Calculated properties

According to rev-vdW-DF2, C4H20B4Cl2N2O6 (space group P-1) (at 3 GPa) has a calculated lowest direct bandgap of 3.891 eV.
At the v2-sregTM level, Cd₃HgS₄ (space group #38) (-0.75% (010) biaxial strain) shows a photon energy at which the absorption coefficient reaches 10 μm⁻¹ of 2.487 eV, a reflectivity at 589 nm of 20.75 %, a 589 nm refractive index of 2.633, an Im(ñ) at 589 nm of 0.302, a 193 nm refractive index of 2.221 and an Im(ñ) at 193 nm of 1.484.
According to r2SCAN+D3(BJ)-ATM, C₇H₃ClN₂O₂ (space group #2) (3 GPa) (remark: doubtful) has an electron band mass of 5.42 mₑ.
At the mBEEF level, RuFe₂ZnC (space group #123) shows a V/N of 12 Å³ per atom.
According to SevenNet-l3i5 (machine-learned potential), Rb₂LiCrI₆ (space group #164) has a V/N of 40 Å³ per atom.
According to hybrid DFT (HSE06), α-NiMoO4 (space group C2/m) has a distance from nickel to the closest atom in its first coordination shell of 1.999 angstrom and a distance from nickel to the furthest atom in its first coordination sphere of 2.111 angstrom.
According to DFT (PBEsol), PbBi₂Ta₂O₉ (space group #139) (cell parameters taken from BaBi₂Ta₂O₉) has a calculated band gap of 1.9 eV.
At the DFT (PBEsol) level, Nb2Co3NiSi6 (space group R3m) shows a V/N of 14 Å³ per atom.
At the DFT (r2SCAN) level, C₄H₁₀Cl₂N₆O₄Zn (space group #14) (2 GPa) shows a V/N of 10 Å³ per atom. Experiment gives C4H10Cl2N6O4Zn (P21/c) at ambient pressure a volume of 10.23 Å³/atom (diffraction).
At the DFT (PBEsol) level, La₃CuO₆ (space group #10) shows a V/N of 14 Å³ per atom.
According to DFT (r2SCAN), Zr₃Sn (space group #63) (cell parameters taken from Ti₃Sn) has an electronic density of states near the Fermi level (within about 0.2 eV) of 0.573 states/eV per atom.
At the hybrid DFT (HSE06) level, Ta₃Nb₂Fe (space group #65) (spins antiparallel between neighbouring (001) planes) shows a calculated band gap of 0.0 eV.